Calculated properties

[r²SCAN] rhombohedral CaHOF (R3m, no. 160), -0.8% biaxial strain in the (0001) plane (remark: without LO-TO splitting): highest zone-center phonon frequency = 3676 cm⁻¹
[r²SCAN+rVV10] rock-salt lead monoselenide, -1% biaxial strain in the (110) plane (remark: without LO-TO splitting): highest zone-center phonon frequency = 58 cm⁻¹ [measured: unstrained PbSe (Fm-3m): zone-centre TO phonon = 44 cm⁻¹ (300 K)]
[PBEsol] rhombohedral HgNa2Cs2Sb2 (R-3m, no. 166), on the lattice of Cs2Na2HgAs2 (remark: without LO-TO splitting): highest zone-center phonon frequency = 224 cm⁻¹
[EAM (force field)] β′-Cu4Ti (remark: without LO-TO splitting): highest zone-center phonon frequency = 283 cm⁻¹
[r²SCAN] monoclinic MgGeP2O8 (C2/m, no. 12) (remark: without LO-TO splitting): highest zone-center phonon frequency = 1251 cm⁻¹
[rVV10] orthorhombic SiS (silicon(II) sulfide) (Cmc2_1, no. 36) (remark: without LO-TO splitting): highest zone-center phonon frequency = 568 cm⁻¹
[PET-OMAD-S+D3(BJ) (machine-learned potential)] Mo2S2SeTe (Cm), +1% biaxial strain in the (100) plane (remark: without LO-TO splitting): highest zone-center phonon frequency = 425 cm⁻¹
[PBEsol] triclinic ordered Na0.75Li0.25HSe (P1, no. 1) (remark: without LO-TO splitting): highest zone-center phonon frequency = 2278 cm⁻¹
[r²SCAN] monoclinic LuY2La3Sb3As3 (Cm, no. 8) (remark: without LO-TO splitting): highest zone-center phonon frequency = 174 cm⁻¹
[LDA] Te2Se (P63mc) (remark: without LO-TO splitting): highest zone-center phonon frequency = 197 cm⁻¹
[r²SCAN+rVV10] α-molybdenum(IV) telluride, +1% uniaxial strain along [11-20] (remark: without LO-TO splitting): highest zone-center phonon frequency = 292 cm⁻¹ [measured: unstrained MoTe2 (P63/mmc): highest zone-centre phonon = 290 cm⁻¹ (micro-Raman)]
[PBEsol] tetragonal ZrNbGe2As2 (P4mm, no. 99) (remark: without LO-TO splitting): highest zone-center phonon frequency = 263 cm⁻¹
[r²SCAN] Ta2SiC (Immm) (remark: without LO-TO splitting): highest zone-center phonon frequency = 762 cm⁻¹
[r²SCAN] NiGeO3 (R-3) (remark: without LO-TO splitting): highest zone-center phonon frequency = 697 cm⁻¹
[PBEsol] monoclinic AuCsICl (Cm, no. 8) (remark: without LO-TO splitting): highest zone-center phonon frequency = 324 cm⁻¹
[rigid-ion Morse (force field)] orthorhombic SrSiO3 (strontium metasilicate) (P2_12_12_1, no. 19) (remark: without LO-TO splitting): highest zone-center phonon frequency = 973 cm⁻¹